Simulation summary

HSE06 hybrid DFT run on copper manganese tungsten selenide (Cu₆MnWSe₈) (P-4m2) finished: calculated band gap = 0.0 eV
DD-RSH-CAM with spin-orbit coupling run on calcium ferrite-type In₂SrO₄ finished: calculated band gap = 4.6 eV [measured: band gap 3.67 eV (orthorhombic, powder, diffuse reflectance)]
HSE06 hybrid DFT run on Na2PdBr6 (P21/c) finished: calculated band gap = 1.9 eV
r²SCAN+rVV10 run on Ca3Pt2Bi3 (Cmcm) finished: calculated band gap = 0.0 eV